Calculated properties

Q: What does revPBE+D3(BJ) give for CdZnTe₂ in No. 160?
A: The volume is 31 Å^3/atom.

Task: estimate the DFT (PBEsol) result for rutile GeO2 in P42/mnm (+1% uniaxial strain along [100]).
Answer: volume 9 Å^3/atom
Experiment gives unstrained GeO2 (P42/mnm) a volume of 9.26 Å³/atom (diffraction).

Task: estimate the r²SCAN+D3(BJ) result for HfZr₃O₈ in No. 65.
Answer: volume 13 Å^3/atom

Task: estimate the PET-OMAD-S (machine-learned potential) result for GaAlAs₂ in No. 21.
Answer: volume 23 Å^3/atom

Q: What does PBE+D3 give for δ′-LiAl₃ in No. 221?
A: The volume is 16 Å^3/atom.

Q: What does DFT (PBEsol) give for V₂HfCN₂ in No. 139?
A: The volume is 10 Å^3/atom.

Q: What does r2SCAN meta-GGA give for Zr₄HfO₁₀ in No. 71 (pressure: 3 GPa)?
A: The volume is 11 Å^3/atom.

Q: What does DFT-LDA give for CaAg in No. 63?
A: The volume is 25 Å^3/atom.
Experiment gives CaAg (Cmcm) a volume of 27.22 Å³/atom (diffraction).

Q: What does DFT (PBEsol) give for Y₂Sc₃N₅ in No. 71?
A: The volume is 12 Å^3/atom.

Q: What does DFT (PBE) give for PbZnSSe in No. 123 (pressure: 4 GPa)?
A: The volume is 22 Å^3/atom.

Q: What does PET-OMat-S (machine-learned potential) give for FeCo₃B₄ in No. 6 (+0.5% uniaxial strain parallel to [001])?
A: The volume is 8 Å^3/atom.

Task: estimate the DFT (PBEsol) result for zinc-blende ZnS in No. 216 (-0.5% biaxial strain parallel to (111)).
Answer: volume 19 Å^3/atom
Measurements on unstrained ZnS (F-43m) find a volume of 20.51 Å³/atom (diffraction).